Within DFT-r2SCAN, NbTaV5 (P-1) is found to have a V/N of 14.7 A^3/atom. Within B3PW91, Al3P2As (P3m1) (at 1 GPa) is found to have a calculated lowest direct band-gap energy E_dir of 3.715 eV. Within OFR2, Al2IrRh3W2 (Cmcm) (remark: doubtful: it includes the strain energy of another functional's geometry) is found to have a formation energy per atom of -0.61 eV atom⁻¹. MoSeTe (Cm) ((100) biaxial strain, ε = -1.5%) was studied in rev-vdW-DF2, where its V/N equals 22.5 A^3/atom. Within DFT-r2SCAN, beta-Li3O4Ta (uniaxially strained by -3% along [100], zero transverse strain) (remark: doubtful) is found to have a reciprocal of the direction-averaged inverse hole effective mass of 1.827 m_0. Within MACE-MPA-0 (machine-learned potential), Al7Pd2Y3 (R-3m) is found to have a V/N of 19.0 A^3/atom. Ag4Ba3CaF4Se2Te2 (I4mm) ((001) biaxial strain, ε = +0.8%) was studied in SCAN+rVV10, where its V/N equals 22.3 A^3/atom. Within DFT-PBEsol, FeIKO6 (P312) (under an applied pressure of 5 GPa) is found to have a reflectivity R(λ = 589 nm) of 26.16 %, a n at 589 nm of 3.051, an imaginary refractive index (589 nm) of 0.341, a n at 193 nm of 1.554 and an imaginary refractive index (193 nm) of 1.039. Measurements on Na2O (Fm-3m) find a volume of 14.25 Å³/atom (diffraction). Within DFT-PBEsol, Na2O (Fd-3m) is found to have a V/N of 40.9 A^3/atom. F8NbTl (Amm2) was studied in SCAN+rVV10, where its calculated band gap E_g equals 2.17 eV. Within HSE06+D3, C4H4S2 (P21) is found to have a calculated lowest direct band-gap energy E_dir of 2.917 eV. Within r2SCAN+SOC, Fr3RbAu4 (Pmmm) is found to have a V/N of 38.9 A^3/atom. Within DFT-PBEsol, HfTi2GeO8 (Cmmm) is found to have a Voigt–Reuss–Hill shear modulus of 112.9 GPa, an aggregate Young's modulus Y (VRH) of 290.1 GPa, a Poisson's ratio ν_H in the Hill approximation of 0.285, a polycrystalline longitudinal elastic wave velocity v_l of 7.787 km s⁻¹ and a transverse elastic wave velocity in the polycrystal of 4.272 km s⁻¹. Within r2SCAN+SOC, CaCuRuSi2 (C2) (remark: doubtful: it includes the strain energy of another functional's geometry) is found to have a total energy with respect to the I-4m2-ordered phase of -37.87 meV per atom. Within DFT-r2SCAN, PtCo3 (Imm2) is found to have a formation energy per atom of -0.06 eV atom⁻¹. Within DFT-r2SCAN, PuSi (Fm-3m) (remark: not the ground state) is found to have a formation energy per atom of -0.21 eV atom⁻¹. CuIr3 (I4/mmm) was studied in MACE-MPA-0 (machine-learned potential), where its formation energy per atom equals 0.11 eV atom⁻¹. Experiment gives S2Ti (P-3m1) a band gap of 0.2 eV (approximate, degenerate semiconductor). S2Ti (Pa-3) was studied in rSCAN, where its calculated band gap E_g equals 0.00 eV. Within HSE06+D3(BJ), C10H6Tl2F4N4 (C2/m) (under an applied pressure of 3 GPa) is found to have a minimum optical phonon frequency ω_min at the Γ point (imaginary modes negative) of 24.41 cm-1. Within DFT-r2SCAN, Hg4MgSe2Te3 (R3m) is found to have a mass density of 6.982 g/cc, a mean nearest-neighbor separation of 2.749 angstrom, a length of lattice vector a of 4.518 angstrom, a unit-cell parameter c of 55.18 angstrom and a ⟨d_NN⟩ (Mg site, 4-fold coordination) of 2.709 angstrom. Cu2Ni7 (P-62m) was studied in DFT-HSE06, where its N(E) within ~0.2 eV of E_F equals 0.421 states/eV per atom, its spin polarization near the Fermi level equals -39.57 % and its highest spin moment of any atom equals 1.007 Bohr magnetons. Within r2SCAN+rVV10, C5H6N2O5 (P-1) ((001) biaxial strain, ε = +1.2%) is found to have a reciprocal of the direction-averaged inverse hole effective mass of 2.118 m_0. Within DFT-r2SCAN, Au2CZr2 (R-3m) is found to have a bulk elastic modulus of 141 GPa. CoFe2Ni3Pt2 (Pmmm) (-2.25% uniaxial strain parallel to [100]) was studied in EAM (force field), where its E_strained − E_unstrained equals 1.009 meV per atom and its longitudinal stress in uniaxial tension (+) or compression (−) equals -1.090 GPa. Within DFT-r2SCAN, MgZr6Al (Cmmm) (Cmmm order) is found to have a formation energy per atom of -0.15 eV atom⁻¹. Within HSE06+D3(BJ), F4Fe (I-42m) is found to have a calculated band gap E_g of 3.88 eV. C32H30O8S2 (P-1) was studied in PET-OMAD-S+D3(BJ) (machine-learned potential) (remark: without LO-TO splitting), where its highest-frequency Γ mode without LO–TO splitting equals 3107 cm-1. Co3Ni (P63/mmc) (under an applied pressure of 8 GPa) was studied in MEAM (force field), where its V/N equals 10.6 A^3/atom. GeO4Sn (P21/c) was studied in DFT-PBEsol, where its formation energy per atom equals -1.75 eV atom⁻¹. In experiments on unstrained CuNi2Sn (Fm-3m), the volume is 13.05 Å³/atom (diffraction). Within DFT-r2SCAN, L21 CuNi2Sn ((111) biaxial strain, ε = -3%) is found to have a V/N of 12.5 A^3/atom. Within BLYP, Au5Cu3 (I4mm) is found to have a N(E) within ~0.2 eV of E_F of 0.271 states/eV per atom. Within DFT-r2SCAN, Ge5SiTaTi2 (C2) is found to have a formation energy per atom of -0.36 eV atom⁻¹.